Simulation summary

Sr2TiFeO6 (P4/mmm), in the Sr2RuFeO6 lattice by HSEsol -> net moment 0.40 μB/atom
Ti2AuCuSi4 (P-4m2) by optB86b-vdW -> computed band gap 0.00 eV
NiFe (Fmmm), uniaxial strain ∥ [100]: +1% by SevenNet-0 (machine-learned potential) -> energy relative to the unstrained cell 0.444 meV/atom, uniaxial stress, positive in tension 1.214 GPa
TiTaNbC3 (I4mm) by r²SCAN -> volume 11.0 Å³/atom
ordered Sn0.5Si0.5O2 (C2) by GGA-PBE -> bulk modulus 27 GPa
SnPbSeTe (R3m), uniaxial strain ∥ [0001]: -3.6% by rev-vdW-DF2 -> lattice constant a 4.490 Å, lattice constant c 20.93 Å, density 7.260 g/cm³, mean distance to the nearest neighbour 3.077 Å, shortest distance from Sn to its first shell of neighbours 3.027 Å, longest distance from Sn to its first shell of neighbours 3.167 Å
alpha-molybdenum digermanide, uniaxial strain ∥ [001]: +3% by r²SCAN -> volume 16.0 Å³/atom; vs expt.: unstrained MoGe2 (Pnma): volume 15.65 Å³/atom (diffraction)
TiNbN2 (C2/m), -2% biaxial strain parallel to (001) by MACE-MPA-0 (machine-learned potential) -> energy relative to the unstrained cell 11.80 meV/atom, mean in-plane stress, positive in tension -9.619 GPa
CoNiSi4 (R-3m), +1% biaxial strain parallel to (10-10) by GGA-PBE -> density of states within about 0.4 eV of the Fermi level 0.228 states/eV per atom, energy relative to the unstrained cell 2.244 meV/atom, mean in-plane stress, positive in tension 2.763 GPa
C, sheet by GGA-PBE -> lattice constant a 2.465 Å, mean distance to the nearest neighbour 1.423 Å, height between the outermost atoms 0.000 Å, shortest distance from C to its first shell of neighbours 1.423 Å, longest distance from C to its first shell of neighbours 1.423 Å
ScTiN2 (R-3m) by AM05 (remark: doubtful: it includes the strain energy of another functional's geometry) -> energy relative to the P3m1 order -4.112 meV/atom
MoWAl (I4mm) by PET-OMat-S (machine-learned potential) -> energy of formation -0.08 eV/atom
Ga2Se2Te, sheet by GGA-PBE -> density of states within about 0.2 eV of the Fermi level 0.267 states/eV per atom
HAlSe2 (Pnma) by GGA-PBE -> energy of formation -0.56 eV/atom
InGa2P3 (R3), at a pressure of 4.5 GPa by GW (G0W0@PBE) -> computed band gap 1.80 eV
GeSiCSn (P3m1), +2.4% biaxial strain in the (0001) plane by GGA-PBE -> lattice constant a 3.857 Å, lattice constant c 12.31 Å, density 4.843 g/cm³, mean distance to the nearest neighbour 2.215 Å, shortest distance from C to its first shell of neighbours 1.900 Å, longest distance from C to its first shell of neighbours 2.326 Å
TiSSe, 2D sheet by PET-OMat-S (machine-learned potential) -> energy of formation -1.21 eV/atom
LuAl5 (P6/mmm) by MACE-MPA-0 (machine-learned potential) -> bulk modulus 79 GPa
CdSnO2 (P4mm) by r2SCAN+rVV10 -> computed band gap 0.58 eV
Al4P2AsSb (P-42m) by MACE-MPA-0 (machine-learned potential) -> lowest optical phonon at the zone centre (negative if imaginary) 88.62 cm⁻¹
ordered Cd0.8Zn0.2Te (Imm2) by GGA-PBE -> lowest optical phonon at the zone centre (negative if imaginary) 30.32 cm⁻¹
Sb2SSeI2, sheet, +1.5% biaxial strain in its plane by r2SCAN+D3(BJ) -> mean electron mass 0.46 m_e
Ni4Mg3Si3 (Pm) by GGA-PBEsol -> energy of formation -0.43 eV/atom
ordered Ge0.5Si0.5O2 (P2), uniaxial strain ∥ [001]: -0.5% by r²SCAN -> longest distance from O to its first shell of neighbours 1.742 Å, mean transverse strain 0.100 %